Simulation summary

- tetragonal CrMoO₄ (space group #109): r2SCAN volume per atom 10.6 Å³/atom
- monoclinic Li₁₃Cr₅O₁₈ (space group #5): r2SCAN+U+rVV10 maximum local moment m_max 1.68 μ_B, μ_0M 0.00 T, energy by which FM order is favored over the best competing order -6 meV per magnetic atom
- Mn(AsF6)F2 (space group Imm2): r2SCAN+U+rVV10 heat of formation -2.38 eV atom⁻¹
- orthorhombic CsVTeO₆ (space group #46): r2SCAN+U theoretical density 5.27 g/cc, decomposition energy (negative if stable) -27 meV per atom
- cubic TlBF₄ (space group #216): PBE volume per atom 18.3 Å³/atom; vs experiment: TlBF4 (Pnma): volume = 16.96 Å³/atom (diffraction)
- rhombohedral Co₃VSe₄ (space group #160): r2SCAN heat of formation -0.47 eV atom⁻¹
- cubic MnP (space group #198): PBE heat of formation -0.52 eV atom⁻¹; vs experiment: MnP (Pnma): formation enthalpy = -27 kcal/mol, or -0.585 eV/atom (298 K)
- monoclinic NaCrTiO₄ (space group #11): LDA volume per atom 11.2 Å³/atom
- orthorhombic MgBrF (space group #59): r2SCAN+rVV10 volume per atom 19.3 Å³/atom
- orthorhombic ordered Ba₀.₅Sr₀.₅Fe₂O₄ (space group #36): r2SCAN magnetic moment per atom 0.00 μ_B/atom
- monoclinic Rb₈Fe₂O₇ (space group #14): r2SCAN theoretical density 4.13 g/cc, decomposition energy (negative if stable) -2 meV per atom, cohesive energy 3.57 eV atom⁻¹
- rhombohedral BeThO₃ (space group #167): r2SCAN magnetic moment per atom 0.00 μ_B/atom
- LiHS (space group Pmc21): PBE theoretical band gap 3.47 eV
- PbMnO3 (space group P1): r2SCAN+rVV10 (remark: the magnetic order is undecided) maximum local moment m_max 2.81 μ_B, μ_0M 0.20 T, modulus of the electron spin polarization P(E_F) 1 %, energy by which FM order is favored over the best competing order -6 meV per magnetic atom
- triclinic Re₃PS₃ (space group #2): r2SCAN magnetic moment per atom 0.00 μ_B/atom
- trigonal KHfIO₆ (space group #149): r2SCAN volume per atom 16.2 Å³/atom